The neutral V<sub>Na</sub> defect in ThNa<sub>2</sub>F<sub>6</sub> in #189 (27-atom simulation cell) was studied in GGA-PBEsol, where its computed widest gap near the Fermi level equals 6.694 eV and its computed gap between filled and empty levels equals 0.000 eV.

low quartz (SiO<sub>2</sub>) was studied in rigid-ion Morse (force field), where its volume equals 13 Å³/atom. Measurements on it find a volume of 12.56 Å³/atom (diffraction).

GaAl<sub>3</sub>As<sub>2</sub>Sb<sub>2</sub> in #156 was studied in GGA-PBEsol, where its volume equals 26 Å³/atom.

The (010) surface of InGaAlSb3 in Cm (6.6 Å film) was studied in GGA-PBEsol, where its electron affinity equals 4.7 eV.

Cr substituting for Mo in WMoS4 in P-3m1 (1 in 8) was studied in HSE (remark: doubtful), where its computed widest gap near the Fermi level equals 0.906 eV and its computed gap between filled and empty levels equals 0.906 eV. Experimentally, undoped WMoS4 (alloy, P63/mmc) has a band gap of 1.4 eV (photoluminescence at ambient conditions).

Within GGA-PBEsol, Sn<sub>2</sub>Co(101) in #140 (4.1 Å thick layer) is found to have a computed band gap of 0.0 eV.

Within GGA-PBEsol, ordered NiGe<sub>0.5</sub>Si<sub>0.5</sub>(010) in #11 (3.4 Å thick layer) (remark: doubtful: it includes the strain energy of another functional's geometry) is found to have a surface energy of 1.8 J/m2.

Within DFT-LDA, TiSiN<sub>2</sub>O in #4 is found to have a computed band gap of 2.3 eV.

MoWN in #119 was studied in MACE-MPA-0 (machine-learned potential), where its volume equals 12 Å³/atom.

Within HSEsol, a 2D sheet of GeSb<sub>2</sub>Se<sub>4</sub> in #160 (1-layer-thick film) (remark: doubtful) is found to have an electron affinity of 4.8 eV.

Within r²SCAN, Al<sub>8</sub>TaNbTi<sub>2</sub> in #8 (remark: doubtful: it includes the strain energy of another functional's geometry) is found to have an energy of mixing from Ti3TaAl8 and Nb3TaAl8 in the Cm structure of -1.555 meV/atom.

ordered Sc<sub>0.5</sub>In<sub>0.5</sub>N(11-20) in #156 (7.1 Å thick layer) was studied in GGA-PBE (remark: doubtful: it includes the strain energy of another functional's geometry), where its surface energy equals 1.4 J/m2.

The neutral V<sub>Co</sub> defect in a sheet of CrCoS<sub>2</sub>Br<sub>2</sub> (36-atom simulation cell) was studied in HSE, where its largest spin moment on one atom equals 2.740 μB.

Within SevenNet-0+D3(BJ) (machine-learned potential), LaTeF in P4/nmm is found to have a volume of 23 Å³/atom.

Within GGA-PBEsol, a sheet of Sn3MgO4 is found to have a hole mass (harmonic mean over directions) of 8.552 m_e.

AlGaS<sub>3</sub>(001) in #12 (6.8 Å thick layer) was studied in PBE+D3 (remark: doubtful: it includes the strain energy of another functional's geometry), where its surface energy equals 0.8 J/m2.

Within SevenNet-0 (machine-learned potential), Ga<sub>5</sub>Ba in #191 is found to have a volume of 23 Å³/atom.

The Se<sub>Cl</sub> defect (next to 1 Ag and 3 Li) in AgLiCl<sub>2</sub> in #160 (1 of 14 replaced) was studied in GGA-PBEsol, where its net spin moment of the cell equals 0.999 μB and its largest spin moment on one atom equals 0.318 μB.

Within GGA-PBEsol, Sc3InAlN5 in I4mm is found to have a formation energy of -1.4 eV/atom.

Within GGA-PBEsol, Ge<sub>2</sub>Si(100) in #74 (5.9-Å-thick slab passivated with hydrogen) is found to have an electron affinity of 3.2 eV.

PtPBr in #156 was studied in rev-vdW-DF2 (remark: doubtful: the average over energy may be far from the value at the Fermi level itself, and can even change the other way), where its density of states within about 0.4 eV of the Fermi level equals 0.127 states/eV per atom.

ZrFe6Si5Ge in P-6m2 was studied in GGA-PBEsol (remark: not the ground state), where its formation energy equals -0.5 eV/atom.

Within GGA-PBEsol, the neutral V<sub>Sn</sub> defect in Ti<sub>2</sub>CSn MAX phase (+1.6% biaxial strain in the (0001) plane of the ordered structure, 32-atom supercell) is found to have a mean outward shift of the defect site's first shell of neighbours of -0.001 Å and a largest shift of a host atom of 0.038 Å.

tetragonal TiH<sub>2</sub> was studied in PET-OMAD-S (machine-learned potential), where its formation energy equals -0.6 eV/atom. When it is measured, the formation enthalpy is -144.3 kJ/mol (298.15 K).